Crystal	Space group	Case	Functional	Remark	Result	observed
P-aurous bromide	-	atomically thin sheet, 4L	revTPSS	-	calculated band gap 1.72 eV	-
alpha-cristobalite SiO2	P41212	(001) surface, 5.3 Å film	DFT-HSE06	-	electron affinity 4.17 eV	SiO2 (amorphous): electron affinity 0.9 eV (298 K)
Al2GaP2As	P1	neutral gallium-on-aluminum antisite defect (Ga_Al) (site 2 of 4), 24-atom supercell	WC	doubtful	calculated widest gap near the Fermi level 1.396 eV	-
OsRu	C2/m	-	DFT-PBE	-	density 17.25 g/cm³; mean distance to the nearest neighbour 2.666 Å; lattice constant a 9.853 Å; lattice constant b 2.737 Å; lattice constant c 4.744 Å; β of the conventional cell 118.8 °	-
CoNi3Si8	Pm-3m	Bi substituting for Si, 1 in 16	DFT-PBE	-	substitution energy 3.10 eV	-
AlZn2Mn3	P4/mmm	(110) face, 7.8 Å thick film	DFT-PBE	-	density of states within about 0.2 eV of the Fermi level 0.899 states/eV per atom; spin polarisation near the Fermi level -33.02 %; largest spin moment on one atom 3.538 μB	-
MnNiCl2Br2	C2/m	sheet, 1 layer	rVV10	-	net magnetic moment 1.17 μB/atom	-
Cd5S3Se2	R3m	chlorine dopant on a sulfur site (Cl_S) (site 1 of 3), 11.1% Cl doping	DFT-PBEsol	-	lattice constant a 4.226 Å; lattice constant c 51.67 Å; mean distance from the doped site to its 4 nearest neighbours 2.774 Å; change in volume per atom 1.900 %	-
Ti3HfS2O6	C2/m	-	DFT-PBE	-	formation energy -2.49 eV/atom	-
Sn2ZrSrBa2O9	P3m1	-	MACE-MPA-0 (machine-learned potential)	-	bulk modulus 137 GPa	-
NiAs-type manganese monotelluride	-	-	SevenNet-l3i5 (machine-learned potential)	not the ground state	volume 22.8 Å³/atom	volume 26.62 Å³/atom (diffraction)
AlInNSb	R3m	(11-20) face, 5.8 Å thick film	DFT (LDA)	-	density of states within about 0.2 eV of the Fermi level 0.165 states/eV per atom	-